crystal & symmetry & system & expt. & method & remark & ΔH$_f$ [eV atom⁻¹] \\
\hline
CaSO4 & Pmn21 & - & CaSO4 (insoluble form, Cmcm): formation enthalpy -1434.1 kJ/mol (298 K) & PW91 & doubtful: it includes the strain energy of another functional's geometry & -2.26 \\
Ga$_4$PAs$_3$ & P3m1, no. 156 & - & - & LDA & - & -0.32 \\
Hf$_3$Si$_3$N$_8$ & P$\bar{6}$, no. 174 & - & - & PBE & doubtful: it includes the strain energy of another functional's geometry & -1.23 \\
CsPbIClBr & Pmmm & - & - & LDA & - & -1.47 \\
ScInAlN3 & Cm & Cm order with 29% unlike pairs & - & PBE & - & -0.94 \\
ZnCo3C & Pm-3m & - & - & PBEsol & doubtful: it includes the strain energy of another functional's geometry & -0.04 \\
zinc-blende BP & F-43m & - & formation enthalpy -115 kJ/mol, or -0.598 eV per atom (give or take 0.024, from β-rhombohedral boron and white phosphorus, at 298 K, by fluorine combustion calorimetry) & PBE & - & -0.43 \\
InSbSeTe$_2$ & R3m, no. 160 & - & - & r2SCAN+rVV10+SOC & - & -0.32 \\
Li$_3$NiC$_4$ & Immm, no. 71 & - & - & PET-OMat-S (machine-learned potential) & - & 0.13 \\
Sr$_6$SnPbO$_2$ & Fm$\bar{3}$m, no. 225 & - & - & PBE & - & -1.49 \\
PbAl$_2$ZrO$_6$ & P4/mmm, no. 123 & - & - & SCAN & doubtful: it includes the strain energy of another functional's geometry & -2.86 \\
Cu$_4$InGa$_3$O$_8$ & P$\bar{3}$m1, no. 164 & - & - & PBE & - & -1.22 \\